Simulation summary

crystal & space group & case & theory & remark & volume [A^3/atom] & lab value \\
\hline
SrPd2As2 (strontium palladium arsenide) & I4/mmm & - & PET-MAD-S 1.6 (machine-learned potential) & - & 19.9 & - \\
MnZnS2 (manganese zinc sulfide) & Cm & biaxially strained by -0.75% in the (001) plane & PBEsol & - & 19.4 & - \\
ordered CuIn0.5Al0.5S2 & P-3m1 & - & r2SCAN & - & 20.6 & - \\
Re3Co5 intermetallic & Pmm2 & biaxially strained by -1.2% in the (010) plane & PET-OMat-S (machine-learned potential) & - & 12.3 & - \\
PtSeTe & P3m1 & pressure: 2 GPa & vdW-DF2 & doubtful: it relaxed to a cell whose proportions differ from the given one's by over 8% & 25.8 & - \\
TiSi5C6 & P3m1 & - & PBEsol & - & 10.8 & - \\
W & Fm-3m & - & GFN1-xTB (tight binding) & - & 16.9 & W (Im-3m): volume 15.85 Å³/atom (diffraction) \\
ordered Mg0.75Zn0.25O & Cm & - & MACE-MPA-0 (machine-learned potential) & - & 11.4 & - \\
Sc2Fe17C3 & R-3m & - & PET-OMat-S (machine-learned potential) & - & 11.8 & - \\
GdFeO3 & Pm-3m & at 20 GPa & PET-OMat-S (machine-learned potential) & - & 10.1 & GdFeO3 (Pnma) at ambient pressure: volume 11.50 Å³/atom (diffraction) \\
Mo2CuAl intermetallic & P4/mmm & - & r2SCAN & - & 14.4 & - \\
BaPb2As2O8 & P1 & biaxially strained by -2% in the (010) plane & PBEsol & - & 15.0 & - \\